First-principles data

1. ZnMg3O4 (P4/mmm, tetragonal), uniaxially strained by -4.5% along [100]: r²SCAN calculated E_gap 3.3 eV
2. GeTiO3 (R-3): GGA-PBEsol calculated E_gap 1.1 eV
3. MnNiO2 (Cmmm): r²SCAN (remark: doubtful) formation energy per atom -1.5 eV per atom
4. NiPTe (P3m1, trigonal): MS2 (remark: doubtful: it includes the strain energy of another functional's geometry) formation energy per atom -0.1 eV per atom
5. Mg3BN3 (P4/mmm, tetragonal), under biaxial strain of +2% in the (001) plane, other dimensions fixed: HSE calculated Eg^dir 1.373 eV
6. SnGe3Si6 (I-4m2): HSE calculated E_gap 0.9 eV
7. CaBr4 (P-1, triclinic): r²SCAN mean atomic volume 32 Å3/atom
8. GeSn10C (P3m1, trigonal): PET-OMat-S (machine-learned potential) minimum optical phonon frequency ω_min at the Γ point (imaginary modes negative) 21.67 cm-1
9. Ge2Pb7C (R3m, rhombohedral): GGA-PBEsol minimum optical phonon frequency ω_min at the Γ point (imaginary modes negative) 13.03 cm-1
10. AlNi5 (Cmmm, orthorhombic): PBEsol+SOC magnetic moment per atom 0.2 μB per atom
11. Pt2HfS3Se3 (Cm, monoclinic): vdW-DF3-opt2 (remark: doubtful: it includes the strain energy of another functional's geometry) formation energy per atom -0.7 eV per atom
12. La6In2NO (Fm-3m): GGA-PBEsol longitudinal acoustic velocity (polycrystalline average) 4.267 km/s, aggregate shear-wave velocity VS 2.453 km/s, elastic Debye temperature θD 275.4 K
13. D022 VPt3 (I4/mmm), +1.5% uniaxial strain along [110]: HSE DOS within ~0.2 eV of EF 0.594 states/eV per atom, spin polarization around the Fermi energy 55.71 %, largest single-site spin moment (m_max) 1.926 μB, E(ε) − E(0) 3.067 meV/atom, uniaxial stress (tension positive) 4.224 GPa; vs experiment: unstrained VPt3 (phase not stated): ordered moment = 1 μB (for V, 1.7 K, atomically ordered)
14. ZnSrAs (C2/m, monoclinic): r²SCAN CBM effective mass 0.43 mₑ
15. Ba4PC (P2/m, monoclinic): GGA-PBEsol (remark: without LO-TO splitting) top zone-centre optical mode 304 cm-1
16. cubic antiperovskite SnSr3O: GGA-PBEsol minimum optical phonon frequency ω_min at the Γ point (imaginary modes negative) 85.50 cm-1
17. In4AgNi (P4/mmm, tetragonal): GGA-PBEsol (remark: without LO-TO splitting) top zone-centre optical mode 190 cm-1
18. HfZr3C4 (Cm), on the lattice of HfZr3B4: GGA-PBEsol minimum optical phonon frequency ω_min at the Γ point (imaginary modes negative) 125.2 cm-1
19. Pt3Ti3Ge2Si (I-4m2, tetragonal): GGA-PBEsol elastic stiffness c13 141.8 GPa, elastic stiffness c33 230.4 GPa, elastic stiffness c44 88.93 GPa, VRH Poisson's ratio 0.326, longitudinal acoustic velocity (polycrystalline average) 5.172 km/s, aggregate shear-wave velocity VS 2.626 km/s
20. LiTeF6 (Fm-3m, cubic), with the lattice vectors of AgTeF6: HSEsol calculated E_gap 0.0 eV
21. Sc4As3Se (Pm-3m, cubic): optB88-vdW mean atomic volume 20 Å3/atom
22. SnZnF6 (R-3, rhombohedral), ε_biax = +3% in the (0001) plane: r²SCAN E(ε) − E(0) 1.830 meV/atom, average in-plane stress (σxx + σyy)/2 (tensile > 0) 0.671 GPa
23. h-BN, [11-20]–[0001] shear strain: +3.6%: rVV10 calculated Eg^dir 4.437 eV; vs experiment: BN (hexagonal (layered), P63/mmc): smallest direct gap = 6.42 eV (film, 300 K, photocurrent excitation spectroscopy)
24. Pb2ZnCdSb4 (I-4, tetragonal): PET-OMAD-S (machine-learned potential) mean atomic volume 34 Å3/atom
25. Sc2IrAg (P4/mmm): GGA-PBEsol formation energy per atom -0.7 eV per atom
26. PbCaAg2Br6 (R3, rhombohedral): PET-OMAD-S (machine-learned potential) formation energy per atom -1.1 eV per atom
27. Li2KF3 (Immm, orthorhombic): HSE calculated Eg^dir 9.371 eV
28. MoMgSrBaO6 (F-43m, cubic), pressurized to 20 GPa: r²SCAN (remark: without LO-TO splitting) top zone-centre optical mode 911 cm-1
29. Lu2Ge2O7 (C2/m, monoclinic): GGA-PBEsol calculated E_gap 3.8 eV
30. LiZr2S4 (P2/m, monoclinic): GGA-PBEsol mean distance d_avg of the 10 nearest atoms from the Li site 2.902 Å
31. Sc2Se3 (C2/m, monoclinic): GAM (remark: doubtful) mean clamped-ion dielectric constant 9.551, directionally averaged long-wavelength refractive index 3.090
32. TiPdCuIn (F-43m): DFT-LDA DOS within ~0.2 eV of EF 0.486 states/eV per atom, mean carrier speed at the Fermi energy 3.355 10⁵ m/s